At the r²SCAN level, Cd3MgS2Se2 [Amm2] (+2.4% biaxial strain in the (010) plane, other dimensions held) shows a hole effective mass (harmonic mean over directions) of 0.374 m_e.

At the rev-vdW-DF2 level, Ge4SSe2Te [Pm] (+1% biaxial strain in the (001) plane) shows a hole effective mass (harmonic mean over directions) of 0.394 m_e, a total energy per atom referenced to zero strain of 1.183 meV per atom and an average of the two in-plane principal stresses (tension taken as positive) of 0.822 GPa.

According to PBEsol, ordered Ge2.5Si0.5N4 [I-4] (-0.5% biaxial strain in the (001) plane) (remark: doubtful) has a hole effective mass (harmonic mean over directions) of 1.417 m_e.

At the r²SCAN level, NbBiCs4Br12 [R-3m] (on the lattice of Cs4BiNbI12) shows a hole effective mass (harmonic mean over directions) of 3.382 m_e.

According to GLLB-SC, AlGa2ScO6 [R3] (-2.4% uniaxial strain along [0001]) has a hole effective mass (harmonic mean over directions) of 1.309 m_e.

At the r²SCAN level, Zr3Si3N8 [P31c] shows a hole effective mass (harmonic mean over directions) of 1.151 m_e.

According to LDA (VWN), InGaCu2O4 [P-3m1] (remark: doubtful) has a hole effective mass (harmonic mean over directions) of 2.890 m_e.

According to PBEsol, GeSi2 [P3m1] (+2% uniaxial strain along [0001]) has a hole effective mass (harmonic mean over directions) of 0.166 m_e, a total energy per atom referenced to zero strain of 4.228 meV per atom and an applied uniaxial stress (σ > 0 for tension) of 3.290 GPa.

At the RPBE+D3 level, Al2Ga4As5Sb [Pm] shows a hole effective mass (harmonic mean over directions) of 0.116 m_e.

According to PBE, Tl3SbS3 [R3m] has a hole effective mass (harmonic mean over directions) of 0.502 m_e. When it is measured, the hole mass is 0.88 m_e (heavy holes, 10 K, from exciton line shapes in wavelength-modulated reflection).

At the PBEsol level, Hf2SrBaO6 [P4/mmm] (+2% biaxial strain in the (001) plane) (remark: doubtful) shows a hole effective mass (harmonic mean over directions) of 1.278 m_e.

At the r²SCAN level, NaKH4N2 [Pm] (at 1.5 GPa) (remark: doubtful) shows a hole effective mass (harmonic mean over directions) of 1.292 m_e.

At the LAK level, HfSi3C4 [P3m1] (at 20 GPa) shows a hole effective mass (harmonic mean over directions) of 2.420 m_e.

According to PBE+D3(BJ), LiBiOS [P4/nmm] (remark: doubtful) has a hole effective mass (harmonic mean over directions) of 0.956 m_e.

At the PBE level, AlGa2InO6 [Cm] (+2.25% shear strain between [001] and [010]) (remark: doubtful) shows a hole effective mass (harmonic mean over directions) of 3.247 m_e.

According to r²SCAN, PbLa2ZrO6 [P21/c] has a hole effective mass (harmonic mean over directions) of 1.665 m_e.